Simulation summary

Lu2Si2O7 (P21/m); HSE06; computed band gap 6.86 eV; vs experimental value: Lu2Si2O7 (C2/m): optical gap 7.15 eV (10 K, exciton peak in synchrotron VUV luminescence excitation)
copper indium tungsten oxide (CuInW2O8) (P2, monoclinic), uniaxial strain ∥ [001]: +2%; PBE; energy relative to the unstrained cell 2.418 meV/atom; uniaxial stress, positive in tension 3.245 GPa
lithium scandium tetrafluoride (R-3m, rhombohedral), under +3% shear between [0001] and [1-100]; PBEsol (remark: doubtful); hole mass (harmonic mean over directions) 2.265 m_e
MoSTe (P-3m1, trigonal), -0.8% (0001) biaxial strain; LDA; computed band gap 0.00 eV